Simulation summary

With HSE06@PBE, we obtain for a (11-20) film of ordered Ga₀.₅Al₀.₅N (about 8 Å thick, with In for the outermost Ga) a valence band maximum below the vacuum level of 6.02 eV.
Calculations on Zr substituting for Ti (site 2 of 3) in Ti4GeSi7 (C2) (1 in 8) with PBE yield a density of states within about 0.4 eV of the Fermi energy of 0.363 states/eV per atom.
Calculations on a neutral B interstitial in Pd3Ru (P63/mmc) (24-atom cell, Ru-rich) with MACE-MPA-0 (machine-learned potential) yield a ΔEf of -0.88 eV.
With r²SCAN, we obtain for the (110) surface of Heusler VMn2Al (Fm-3m) (8.1 Å film) (remark: doubtful) a magnetization M of 1.20 μ_B/atom.
Calculations on InGa₄P₂Sb₃ (Imm2) with r²SCAN yield a ΔEf of -0.27 eV per atom.
Calculations on the (112̄0) facet of In₂Al₅ (R3̄m) (6.2 Å film) with optB88-vdW (remark: doubtful: it includes the strain energy of another functional's geometry) yield a surface energy γ of 0.57 J/m².
With PET-OMat-S (machine-learned potential), we obtain for V_{Ce}× in MgCu2-type cerium dialuminide (24-atom cell, Al-rich) a ΔEf of 0.71 eV.
Calculations on the (1 0 0) facet of titanium monosilicide (Cmmm) (9.1 Å film) with LDA yield a calculated band-gap energy of 0.00 eV. As measured, bulk TiSi (Pnma) has a band gap of 0 eV (metallic, no gap).
Calculations on ordered NiSi₀.₅Ge₀.₅ (Pmc2₁) with PET-OMat-S (machine-learned potential) yield a ΔEf of -0.36 eV per atom.
With vdW-DF2, we obtain for silver monoiodide (Fm3̄m) a calculated band-gap energy of 1.01 eV. In the lab, AgI (P63mc) shows a band gap of 2.8 eV.
Calculations on V_{As}× (site 5 of 6) in YSc₃AlInAs₆ (Pmm2) (24-atom cell) with LDA yield a density of states within about 0.4 eV of the Fermi energy of 0.330 states/eV per atom.
Calculations on Te_{Se}× (3-fold site) in a sheet of ScSb₃Se₂Te₄ (20-atom cell) with HSE06 (remark: doubtful) yield a valence band maximum below the vacuum level of 5.12 eV.
With PBE, we obtain for the (111) surface of Ru (Fm-3m) (4.3 Å film) a calculated band-gap energy of 0.00 eV. Experimentally, bulk Ru (P63/mmc) has a band gap of 0 eV (a metal, no gap).
Calculations on a (10-11) film of trinickel disulphide (about 12 Å thick, with Mg for the outermost Ni) with PBE yield a density of states within about 0.2 eV of the Fermi energy of 0.596 states/eV per atom.
Calculations on the (100) surface of NaLaTi2O6 (I-42m) (8.2 Å film) with PBEsol+U (remark: doubtful: it includes the strain energy of another functional's geometry) yield a surface energy γ of 1.28 J/m².
With PBE, we obtain for the (110) surface of TiCrN2 (P4/mmm) (8.4 Å film) a magnetization M of 0.68 μ_B/atom.
Calculations on SrBaIrO₄ (I4mm) with SevenNet-0 (machine-learned potential) yield a volume of 15.1 Å³/atom.
With rev-vdW-DF2, we obtain for SrIn2P2 (P63/mmc) (remark: doubtful: the gap is so narrow that the bands may be crossed or inverted) a calculated lowest direct bandgap of 0.031 eV.
With r2SCAN+D3(BJ), we obtain for BeBrCl (Ima2) a mixing energy relative to BeBr₂ and BeCl₂ in the Ibam structure of 2.451 meV/atom.
With SevenNet-l3i5 (machine-learned potential), we obtain for the (1 1 0) facet of AlCu (P4/mmm) (6.0 Å film) a surface energy γ of 1.22 J/m².
With PBEsol, we obtain for AlGa3N2P2 (P3m1) (under +2.4% of biaxial strain in the (0001) plane) an a of 3.585 Å and a lattice parameter c of 11.52 Å.
Calculations on SiSbAsO₇ (P6₃) with SCAN yield an electron effective mass m* of 0.49 m_e.
With SCAN, we obtain for Zn4SeS3 (P-43m) a volume of 20.1 Å³/atom.
With PBEsol, we obtain for the (0 1 0) facet of ordered W₀.₂₅Mo₀.₇₅ (Cmmm) (8.9 Å film) a ⟨dNN⟩ of 2.650 Å, a film thickness (nucleus to nucleus) of 6.531 Å and a closest atom–atom distance of 2.637 Å.
With r²SCAN, we obtain for GeSn₂SiO₈ (P2/m) a hole eff. mass (directional harmonic avg.) of 1.412 m_e, a Voigt–Reuss–Hill shear modulus of 127.6 GPa, a Hill-averaged Young's modulus of 325.9 GPa, a highest Gamma-point phonon wavenumber of the calculated cell of 865.4 cm^-1 and a mixing energy relative to GeSi₃O₈ and GeSn₃O₈ in the P2/m structure of 70.22 meV/atom.
Calculations on a sheet of 1T-Nb₂CS₂ (1 layer) with PBE+D3(BJ) yield a density of states within about 0.2 eV of the Fermi energy of 0.287 states/eV per atom.
Calculations on Ge_{Sn}× (next to 4 Ge) in ordered Sn₀.₂₅Ge₀.₆₂₅Si₀.₁₂₅ (R3m) (32-atom cell, from the pure elements) with PET-OMat-S (machine-learned potential) yield a ΔEf of -0.13 eV.
With PET-OMat-S (machine-learned potential), we obtain for v_{V}× in MoPt2-type VNi₂ (27-atom cell, Ni-rich) a ΔEf of 1.77 eV.
Calculations on the (112̄0) facet of Sc₂CuGeN₄ (P6̄m2) (8.5 Å film) with PBEsol yield a surface energy γ of 0.88 J/m².
With PET-OMat-S (machine-learned potential), we obtain for the (110) surface of HfPd2 (I4/mmm) (4.8 Å film) a surface energy γ of 1.45 J/m².
Calculations on the (1 0 0) facet of HfNiSi₂ (Pmn2₁) (5.8 Å film) with PBEsol yield a calculated band-gap energy of 0.00 eV.
Calculations on Ni_{Pt} in orthorhombic platinum monosilicide (1 in 16) with r²SCAN (remark: doubtful: it includes the strain energy of another functional's geometry) yield a ΔE_sub of 0.43 eV.